Computed values

## K5NaSe3 [P-62m], at 3 GPa
WC results
mean atomic volume: 29.8 A^3/atom

## ZrTiWSi6 [P2], +1.5% biaxial strain in the (001) plane
PBEsol results
mean atomic volume: 14.7 A^3/atom

## CoPSe3 [R-3]
r2SCAN+rVV10 results
mean atomic volume: 20.1 A^3/atom

## titanium monocarbide [P63mc]
MACE-MPA-0 (machine-learned potential) results
mean atomic volume: 11.4 A^3/atom
observed: TiC (Fm-3m): volume = 10.13 Å³/atom (diffraction)

## orthorhombic indium monosulfide [Pnnm]
PET-MAD-S 1.6 (machine-learned potential) results
remark: doubtful: it relaxed to a cell whose proportions differ from the given one's by over 8%
mean atomic volume: 24.7 A^3/atom
observed: volume = 23.29 Å³/atom (diffraction)

## cubic SrZrO3 [Pm-3m]
PBEsol results
mean atomic volume: 14.2 A^3/atom
observed: SrZrO3 (Pnma): volume = 13.79 Å³/atom (diffraction)

## PbSc2B2O7 [R32], -1% uniaxial strain along [0001]
PBE results
mean atomic volume: 17.1 A^3/atom

## In2PAs [P3m1], -0.5% uniaxial strain along [0001]
GFN1-xTB (tight binding) results
mean atomic volume: 27.2 A^3/atom

## Co2ZnO3 [C2/m], spins alternating (010) planes
PBE results
mean atomic volume: 9.8 A^3/atom

## SrNbO2Te [P4/mmm]
MACE-MPA-0 (machine-learned potential) results
mean atomic volume: 20.1 A^3/atom

## Au3PdCu4Sn4 [Amm2]
PET-OMat-S (machine-learned potential) results
mean atomic volume: 18.3 A^3/atom

## ordered Zr0.5Ti0.5H [Pmmm], +3% uniaxial strain along [010]
SevenNet-0 (machine-learned potential) results
mean atomic volume: 11.6 A^3/atom